## GeSb<sub>2</sub>Te<sub>4</sub> (#166)
PET-OMAD-S (machine-learned potential) results
V/N: 28.8 Å³/atom

## Sr<sub>2</sub>HfTiO<sub>6</sub> (#87)
DFT-LDA results
V/N: 12.3 Å³/atom

## Ta5Nb (P2/m)
r2SCAN+D3(BJ)-ATM results
V/N: 17.9 Å³/atom

## Zr3MoN4 (P-6m2)
DFT (PBE) results
V/N: 11.6 Å³/atom

## RuCo2NiSi8 (P2/m)
DFT (PBE) results
V/N: 13.5 Å³/atom

## In<sub>3</sub>P<sub>2</sub>As (#156)
DFT (PBE) results
V/N: 27.5 Å³/atom

## Mg<sub>3</sub>Cd<sub>2</sub>BeZn<sub>2</sub>S<sub>8</sub> (#35)
DFT (r2SCAN) results
V/N: 21.3 Å³/atom

## Mo6CoIr (Pm-3)
PET-OMat-S (machine-learned potential) results
V/N: 15.0 Å³/atom

## alpha-Zr (#194)
DFT (PBEsol) results
V/N: 22.4 Å³/atom
lab value: volume 23.28 Å³/atom (diffraction)

## Na2GeO3 (Cmc21)
DFT (PBEsol) results
V/N: 13.9 Å³/atom
lab value: volume 13.83 Å³/atom (diffraction)

## AuTlSe2 (I-4m2)
DFT (r2SCAN) results
V/N: 25.9 Å³/atom

## ordered GaP<sub>0.5</sub>As<sub>0.5</sub> (#156)
PBE+D3 results
V/N: 22.0 Å³/atom

## Al<sub>2</sub>InGaO<sub>6</sub> (#146)
DFT (PBEsol) results
V/N: 9.7 Å³/atom

## Hf6TaWC8 (I4/mmm)
DFT (PBEsol) results
V/N: 11.7 Å³/atom

## Mo
RPBE results
V/N: 16.0 Å³/atom
lab value: volume 15.57 Å³/atom (diffraction)

## ordered In<sub>0.5</sub>Ga<sub>0.5</sub>Te (#23)
DFT (PBE) results
V/N: 31.2 Å³/atom